Simulation summary

cubic calcium titanium trioxide (No. 221) / revTPSS / lattice constant a: 3.865 Å [measured: a = 3.81 Å (E2_1 (perovskite type))]
La2ZrS5 (Pnma) / RPBE / lattice constant a: 11.806 Å / lattice constant b: 8.235 Å / lattice constant c: 7.545 Å [measured: a = 11.478, b = 8.201, c = 7.38 Å (100 K, diffraction, on the paper's own axes)]
NaI (Fm-3m) / r2SCAN+D3 / lattice constant a: 6.390 Å [measured: a = 6.46 Å (rock-salt (B1), 298 K)]
cubic silver orthomolybdate / vdW-DF2 / lattice constant a: 9.620 Å [measured: a = 9.313 Å (spinel type)]